Calculations on KH [Cmcm] with HSE06 hybrid DFT yield a highest vibration at Γ, without the longitudinal shift, in HSE06 of 632 cm⁻¹, a strength of the strongest infrared line in HSE06 of 1034 km/mol per formula unit, a strength per volume of all the infrared lines in HSE06 of 67.75 km/mol per Å³ and a share of the strongest infrared line in the strength of all, in HSE06 of 35 %.

With HSE06+D3, we obtain for K2ZrO3 [Cmc2_1] a highest vibration at Γ, without the longitudinal shift, in HSE06 of 757 cm⁻¹, a share of the strongest infrared line in the strength of all, in HSE06 of 40 %, a strength of the strongest infrared line in HSE06 of 1360 km/mol per formula unit, a strength per volume of all the infrared lines in HSE06 of 32.75 km/mol per Å³ and a frequency of the strongest infrared line in HSE06 of 383 cm⁻¹.

Calculations on Yb2HfO4 [Pbam] with HSE06 hybrid DFT yield a highest vibration at Γ, without the longitudinal shift, in HSE06 of 631 cm⁻¹, a strength of the strongest infrared line in HSE06 of 1769 km/mol per formula unit, a strength per volume of all the infrared lines in HSE06 of 54.38 km/mol per Å³, a share of the strongest infrared line in the strength of all, in HSE06 of 34 % and a frequency of the strongest infrared line in HSE06 of 264 cm⁻¹.

With HSE06 hybrid DFT, we obtain for hexagonal K2MnF6 a highest vibration at Γ, without the longitudinal shift, in HSE06 of 685 cm⁻¹, a scattering efficiency of the strongest Raman line above 50 cm⁻¹ in HSE06 of 53.2 10⁻⁹ per cm and steradian, a scattering efficiency of all the Raman lines above 50 cm⁻¹, longitudinal ones aside, in HSE06 of 166.7 10⁻⁹ per cm and steradian, a share of the strongest Raman line in the spectrum's area, in HSE06 of 32 % and a frequency of the strongest Raman line in HSE06 of 607 cm⁻¹.

With HSE06 hybrid DFT, we obtain for KMgBr3 [Pnma] a highest vibration at Γ, without the longitudinal shift, in HSE06 of 309 cm⁻¹, a scattering efficiency of the strongest Raman line above 50 cm⁻¹ in HSE06 of 59.1 10⁻⁹ per cm and steradian, a scattering efficiency of all the Raman lines above 50 cm⁻¹, longitudinal ones aside, in HSE06 of 117.2 10⁻⁹ per cm and steradian, a share of the strongest Raman line in the spectrum's area, in HSE06 of 50 % and a frequency of the strongest Raman line in HSE06 of 141 cm⁻¹.

With HSE06 hybrid DFT, we obtain for Tl3BSe3 [P63/m] a highest vibration at Γ, without the longitudinal shift, in HSE06 of 728 cm⁻¹, a strength of the strongest infrared line in HSE06 of 486 km/mol per formula unit, a strength per volume of all the infrared lines in HSE06 of 2.71 km/mol per Å³, a share of the strongest infrared line in the strength of all, in HSE06 of 55 % and a frequency of the strongest infrared line in HSE06 of 727 cm⁻¹.

With HSE06+D3, we obtain for AgNO3 [P2_12_12_1] a highest vibration at Γ, without the longitudinal shift, in HSE06 of 1502 cm⁻¹, a share of the strongest infrared line in the strength of all, in HSE06 of 48 %, a strength of the strongest infrared line in HSE06 of 1104 km/mol per formula unit, a strength per volume of all the infrared lines in HSE06 of 34.38 km/mol per Å³ and a frequency of the strongest infrared line in HSE06 of 1424 cm⁻¹.

With HSE06 hybrid DFT, we obtain for AgHgCdInS4 [I-4] a highest vibration at Γ, without the longitudinal shift, in HSE06 of 313 cm⁻¹, a strength of the strongest infrared line in HSE06 of 1011 km/mol per formula unit, a share of the strongest infrared line in the strength of all, in HSE06 of 42 % and a frequency of the strongest infrared line in HSE06 of 209 cm⁻¹.

With HSE06 hybrid DFT, we obtain for Mg6ZrS8 [Fm-3m] a highest vibration at Γ, without the longitudinal shift, in HSE06 of 360 cm⁻¹, a strength of the strongest infrared line in HSE06 of 7129 km/mol per formula unit, a strength per volume of all the infrared lines in HSE06 of 30.05 km/mol per Å³, a share of the strongest infrared line in the strength of all, in HSE06 of 84 % and a frequency of the strongest infrared line in HSE06 of 221 cm⁻¹.

Calculations on YBO3 [P212121] with HSE06+D3 yield a highest vibration at Γ, without the longitudinal shift, in HSE06 of 1408 cm⁻¹, a share of the strongest infrared line in the strength of all, in HSE06 of 26 %, a strength of the strongest infrared line in HSE06 of 1163 km/mol per formula unit, a strength per volume of all the infrared lines in HSE06 of 76.75 km/mol per Å³ and a frequency of the strongest infrared line in HSE06 of 1231 cm⁻¹.

With HSE06 hybrid DFT, we obtain for wurtzite AlN [P6_3mc] a highest vibration at Γ, without the longitudinal shift, in HSE06 of 745 cm⁻¹, a scattering efficiency of the strongest Raman line above 50 cm⁻¹ in HSE06 of 39.3 10⁻⁹ per cm and steradian, a scattering efficiency of all the Raman lines above 50 cm⁻¹, longitudinal ones aside, in HSE06 of 84.2 10⁻⁹ per cm and steradian and a share of the strongest Raman line in the spectrum's area, in HSE06 of 47 %. As measured, AlN (F-43m) has a highest zone-centre phonon of 646 cm⁻¹ (film, infrared spectroscopic ellipsometry).

With HSE06 hybrid DFT, we obtain for Sr2AgInAsPH2 [Pmna] a highest vibration at Γ, without the longitudinal shift, in HSE06 of 941 cm⁻¹, a strength of the strongest infrared line in HSE06 of 5284 km/mol per formula unit, a strength per volume of all the infrared lines in HSE06 of 79.10 km/mol per Å³, a share of the strongest infrared line in the strength of all, in HSE06 of 42 % and a frequency of the strongest infrared line in HSE06 of 836 cm⁻¹.

Calculations on InSCl [Pbca] with HSE06+D3 (remark: relaxed again to a c axis 23% shorter than its try's) yield a highest vibration at Γ, without the longitudinal shift, in HSE06 of 351 cm⁻¹, a share of the strongest infrared line in the strength of all, in HSE06 of 21 %, a strength of the strongest infrared line in HSE06 of 176 km/mol per formula unit and a strength per volume of all the infrared lines in HSE06 of 11.75 km/mol per Å³.

With HSE06 hybrid DFT, we obtain for Sr4La4Al6WSiO24 [Cmmm] a highest vibration at Γ, without the longitudinal shift, in HSE06 of 940 cm⁻¹.

With HSE06 hybrid DFT, we obtain for zinc-blende SnSi a highest vibration at Γ, without the longitudinal shift, in HSE06 of 356 cm⁻¹, a strength of the strongest infrared line in HSE06 of 101 km/mol per formula unit, a strength per volume of all the infrared lines in HSE06 of 1.87 km/mol per Å³, a share of the strongest infrared line in the strength of all, in HSE06 of 100 % and a frequency of the strongest infrared line in HSE06 of 356 cm⁻¹.

Calculations on Ho6RuO12 [R-3] with HSE06 hybrid DFT yield a highest vibration at Γ, without the longitudinal shift, in HSE06 of 727 cm⁻¹, a scattering efficiency of the strongest Raman line above 50 cm⁻¹ in HSE06 of 3611.5 10⁻⁹ per cm and steradian, a scattering efficiency of all the Raman lines above 50 cm⁻¹, longitudinal ones aside, in HSE06 of 6196.7 10⁻⁹ per cm and steradian, a share of the strongest Raman line in the spectrum's area, in HSE06 of 58 % and a frequency of the strongest Raman line in HSE06 of 727 cm⁻¹.

Calculations on CuBe4O5 [P4_2/mmc] with HSE06 hybrid DFT yield a highest vibration at Γ, without the longitudinal shift, in HSE06 of 1073 cm⁻¹.

With HSE06 hybrid DFT, we obtain for BeZr6Cl12 [P-1] a highest vibration at Γ, without the longitudinal shift, in HSE06 of 721 cm⁻¹, a scattering efficiency of the strongest Raman line above 50 cm⁻¹ in HSE06 of 1174.0 10⁻⁹ per cm and steradian, a scattering efficiency of all the Raman lines above 50 cm⁻¹, longitudinal ones aside, in HSE06 of 6466.9 10⁻⁹ per cm and steradian and a share of the strongest Raman line in the spectrum's area, in HSE06 of 18 %.

With HSE06 hybrid DFT, we obtain for Sr4La4Al7ReO24 [P-43m] a highest vibration at Γ, without the longitudinal shift, in HSE06 of 929 cm⁻¹.